First-principles data

Crystal & Space group & System & expt. & Functional & Remark & Calculated energy band gap [eV] \\
\hline
Ti8Si & I4/mmm, No. 139 & (100) surface, 8.6 Å thick layer & - & HSE06 & - & 0.00 \\
U2Ni2In & P4/mbm & (100) surface, 11.2 Å film & - & PBEsol & doubtful & 0.00 \\
Sn2PdMg2 & I41/amd, No. 141 & (101) surface, 9.1 Å thick layer & - & HSE06 & - & 0.00 \\
InCu2Pd8 & C2/m, No. 12 & (100) surface, 19.8 Å thick layer & - & PBEsol & - & 0.00 \\
BiAu2Mg & P4/mmm, No. 123 & - & - & HSE06 & - & 0.00 \\
Ca2V2O7 (calcium pyrovanadate) & C2/m, No. 12 & (110) surface, 16.7 Å thick layer & bulk Ca2V2O7 (P-1): band gap = 2.67 eV (powder, UV-visible absorption edge) & r²SCAN & - & 3.57 \\
Mo2VC2 & R-3m, No. 166 & - & - & HSE06 & - & 0.00 \\
Sn5Se6 & C2/m, No. 12 & (010) surface, 18.4 Å thick layer & - & HSE06 & - & 0.00 \\